DFT results

Sc$_9$Al$_3$SO$_2$ (P$\bar{3}$m1)
functional: hybrid DFT (HSE06)
volume per atom: 18.1 Å^3/atom

Ba4Si3O10 (I4/mmm)
functional: SevenNet-0 (machine-learned potential)
formation energy per atom: -2.54 eV atom⁻¹

CrPt3 (Pmmn)
functional: TM
remark: not the ground state; doubtful: it includes the strain energy of another functional's geometry
formation energy per atom: -0.14 eV atom⁻¹

thortveitite-type scandium pyrogermanate
functional: rigid-ion Morse (force field)
volume per atom: 12.6 Å^3/atom

Tl2PdF3I (Amm2)
functional: mBJ
remark: doubtful
directional harmonic mean hole mass ⟨1/m$_h$*⟩⁻¹: 1.489 m_0

Au$_3$Li$_7$ (C2/m), with the lattice vectors of Au$_3$Ag$_7$
functional: HISS
calculated VBM–CBM gap: 0.00 eV

NiZrGeAs (P4/nmm), P = 2 GPa
functional: DFT (PBEsol)
density of states within about 0.2 eV of the Fermi energy: 0.741 states/eV per atom
spin polarization around the Fermi energy: -18.51 %
largest on-site spin moment: 0.134 μ_B

Y3As2 (R-3m)
functional: DFT (LDA)
formation energy per atom: -1.20 eV atom⁻¹

YAu$_3$B$_2$ (P6/mmm)
functional: vdW-DF2
formation energy per atom: 0.31 eV atom⁻¹

CrNi2Ga (Pm-3m)
functional: PBEsol+DMFT
remark: not the ground state
largest long-lived d-shell local moment in the paramagnetic state: 3.202 μ_B
largest unscreened (instantaneous) d-shell local moment: 3.517 μ_B

SnVMoS$_6$ (P3m1), P = 4 GPa
functional: TASK
net magnetization: 0.12 μ_B/atom

Ag2GeSSe2 (Cmc21), +2.4% biaxial strain in the (001) plane, other dimensions held
functional: DFT (PBEsol)
density of states within about 0.4 eV of the Fermi energy: 0.161 states/eV per atom
E$_{strained}$ − E$_{unstrained}$: 9.610 meV/atom
average of the two in-plane principal stresses (tension taken as positive): 2.671 GPa

MgCdZnHgTe$_4$ (Pmm2), ε_[010] = +2%, uniaxial
functional: DFT (PBEsol)
directional harmonic mean hole mass ⟨1/m$_h$*⟩⁻¹: 0.166 m_0
E$_{strained}$ − E$_{unstrained}$: 1.637 meV/atom
uniaxial stress (+ tensile, − compressive): 0.845 GPa

HfSiO$_4$ (hafnium orthosilicate) (I4$_1$/amd), (001)-plane biaxial strain: +1%, cell clamped out of plane
functional: MACE-MPA-0 (machine-learned potential)
E$_{strained}$ − E$_{unstrained}$: 3.041 meV/atom
average of the two in-plane principal stresses (tension taken as positive): 4.257 GPa

Sn$_3$SSe$_3$Te$_2$ (P3m1)
functional: HSE06+D3(BJ)
density of states within about 0.2 eV of the Fermi energy: 0.120 states/eV per atom

NbRuCo4 (F-43m)
functional: DFT (PBEsol)
remark: without LO-TO splitting
highest optical phonon frequency at Γ: 395 cm⁻¹

LiNbF$_6$ (lithium hexafluoroniobate) (R$\bar{3}$)
functional: hybrid DFT (HSE06)
calculated VBM–CBM gap: 7.43 eV

Sn$_2$TeSe$_6$ (P$\bar{3}$1m)
functional: r2SCAN+D3(BJ)
electron effective mass m*: 0.42 m_0

Y$_2$S$_3$ (yttrium(III) sulfide) (P$\bar{3}$m1)
functional: hybrid DFT (HSE06)
volume per atom: 23.3 Å^3/atom
lab value: Y2S3 (P21/m): volume = 23.57 Å³/atom (293 K, diffraction)

Nb$_2$Ir$_2$In (P4/mbm)
functional: DFT (PBEsol)
formation energy per atom: -0.41 eV atom⁻¹

Zr8Zn4InGa3 (Immm), -1.5% biaxial strain in the (010) plane
functional: DFT (PBEsol)
volume per atom: 18.1 Å^3/atom

CSe$_2$ (carbon diselenide) (P4$_2$/mnm), P = 1 GPa
functional: GLLB-SC
calculated VBM–CBM gap: 3.07 eV

Mo$_4$AlGeC$_2$ (P$\bar{6}$m2)
functional: vdW-DF3-opt2
calculated VBM–CBM gap: 0.00 eV

CoCu$_{11}$ (C2/m), +3% equibiaxial strain in (010)
functional: DFT (PBEsol)
net magnetization: 0.10 μ_B/atom

SmFeSn (P4/nmm)
functional: DFT (PBEsol)
formation energy per atom: -0.22 eV atom⁻¹

L10 NiFe, +1.12% [001]/[100] shear strain
functional: SCAN+rVV10
density of states within about 0.2 eV of the Fermi energy: 0.574 states/eV per atom
Fermi-surface average of v$_F$: 5.491 10⁵ m/s
spin polarization around the Fermi energy: -54.08 %
largest on-site spin moment: 2.864 μ_B
E$_{strained}$ − E$_{unstrained}$: 0.408 meV/atom
τ$_{shear}$: 1.430 GPa
lab value: unstrained Fe0.5Ni0.5 (alloy, Fm-3m): ordered moment = 2.54 μB (single crystal, for Fe, 300 K, disordered, neutron scattering)

Rb$_3$NbO$_4$ (I$\bar{4}$2m)
functional: DFT (PBEsol)
volume per atom: 23.9 Å^3/atom

Ca$_2$Co$_3$Cd (R$\bar{3}$m), magnetic configuration: parallel
functional: hybrid DFT (HSE06)
calculated VBM–CBM gap: 0.00 eV

MnFe$_3$Ni$_{12}$ (P4/mmm), with the lattice vectors of MnPd$_3$Ni$_{12}$
functional: DFT (PBEsol)
B$_0$: 161 GPa

SiCoGe (Pnma), -1% uniaxial strain along [010]
functional: DFT (r2SCAN)
density of states within about 0.4 eV of the Fermi energy: 0.557 states/eV per atom
E$_{strained}$ − E$_{unstrained}$: 0.762 meV/atom
uniaxial stress (+ tensile, − compressive): -1.706 GPa

ZnGeF$_6$ (zinc hexafluorogermanate) (P$\bar{3}$1c)
functional: hybrid DFT (HSE06)
calculated minimum direct energy gap: 7.048 eV

Tl$_2$Cu$_2$ZrSe$_4$ (C2/m)
functional: DFT (r2SCAN)
volume per atom: 23.6 Å^3/atom